formula & symmetry & case & method & mean atomic volume [A^3/atom] & observed \\
\hline
Mn2AlB2 MAB phase & Cmmm & -0.5% uniaxial strain along [100] & PBE & 9.0 & unstrained Mn2AlB2 (Cmmm): volume 9.35 Å³/atom (diffraction) \\
gamma-copper(I) bromide & - & -0.8% uniaxial strain along [110] & BLYP & 26.0 & unstrained CuBr (F-43m): volume 23.03 Å³/atom (diffraction) \\
orthorhombic ordered SnS$_{0.5}$Se$_{0.5}$ & Amm2 & - & rev-vdW-DF2 & 25.5 & - \\
rhombohedral Nb$_{2}$ZrHf$_{2}$N$_{5}$ & R$\bar{3}$m & +1% biaxial strain in the (0001) plane & PBE & 11.5 & - \\
cubic BiK$_{3}$Cl$_{6}$ & Fm$\bar{3}$m & - & MACE-MPA-0 (machine-learned potential) & 36.6 & - \\
rhombohedral TaSi$_{4}$C$_{5}$ & R3m & - & PET-OMat-S (machine-learned potential) & 11.2 & - \\
defect chalcopyrite cadmium gallium telluride & - & - & PBE & 33.9 & volume 31.32 Å³/atom (diffraction) \\
IrAgCu2 & P2/m & - & PBE & 14.2 & - \\
tetragonal SbCrN & P4/nmm & - & PBE & 16.6 & - \\
trigonal ordered In$_{0.375}$Ga$_{0.375}$Al$_{0.25}$As & P3m1 & - & PBE & 25.9 & - \\
In4GeO8 & C2/m & - & MACE-MPA-0 (machine-learned potential) & 14.1 & - \\
SrB6 & Pm-3m & - & SevenNet-l3i5 (machine-learned potential) & 10.6 & - \\
Zr6Fe16GeSi6 & Fm-3m & - & PBE & 13.0 & - \\
hexagonal lithium arsenide (Li$_{3}$As) & P6$_{3}$/mmc & - & PBEsol & 16.0 & volume 16.27 Å³/atom (diffraction) \\
cubic NbLi$_{3}$S$_{4}$ & P$\bar{4}$3m & - & BLYP & 30.7 & - \\
orthorhombic Zr$_{2}$GeO$_{6}$ & Immm & - & SevenNet-0 (machine-learned potential) & 10.8 & - \\
orthorhombic Zn$_{3}$CdMg$_{2}$O$_{6}$ & Pmmm & -1.6% biaxial strain in the (001) plane & PBEsol & 10.1 & - \\
orthorhombic Pb$_{2}$LaNaO$_{6}$ & Amm2 & - & SevenNet-0 (machine-learned potential) & 15.6 & - \\
trigonal Sn$_{2}$Si$_{6}$C$_{7}$Ge & P3m1 & - & MACE-MPA-0 (machine-learned potential) & 13.1 & - \\
hexagonal CoBe$_{3}$CsF$_{9}$ & P$\bar{6}$c2 & - & PBE+U & 14.6 & - \\
trigonal NbTaCN & P3m1 & - & PET-MAD-S 1.6 (machine-learned potential) & 10.9 & - \\
Ga4S3Te3 & Immm & at 2 GPa & PET-OMat-S (machine-learned potential) & 22.1 & - \\
Ba3HfZr2O9 & Cmmm & - & MACE-MPA-0 (machine-learned potential) & 15.2 & - \\
RuNiBi2 & P-3m1 & - & vdW-DF2 & 23.2 & - \\
orthorhombic ordered Ba$_{0.5}$Sr$_{0.5}$ZrO$_{3}$ & Amm2 & - & PET-MAD-S 1.6 (machine-learned potential) & 14.5 & - \\
rhombohedral ordered Mg$_{0.5}$Zn$_{0.5}$Te & R$\bar{3}$m & - & LDA & 24.2 & - \\
monoclinic ordered SnPtS$_{3.5}$Se$_{0.5}$ & Cm & +1.5% uniaxial strain along [100] & PBE+D3(BJ) & 21.2 & - \\
trigonal SnVTe$_{4}$ & P3m1 & - & PBE+D3(BJ) & 27.5 & - \\
InGa2AlO6 & Cm & - & r2SCAN & 11.2 & - \\
hexagonal Ti$_{6}$SiSb & P$\bar{6}$m2 & at 7.5 GPa & MACE-MPA-0 (machine-learned potential) & 15.8 & - \\
tetragonal Ga$_{2}$HfCo$_{2}$ & I4/mmm & +2% uniaxial strain along [001] & PBEsol & 14.2 & - \\
trigonal Sn$_{2}$GeTe$_{3}$ & P$\bar{3}$m1 & -2% biaxial strain in the (11-20) plane & r2SCAN & 29.7 & - \\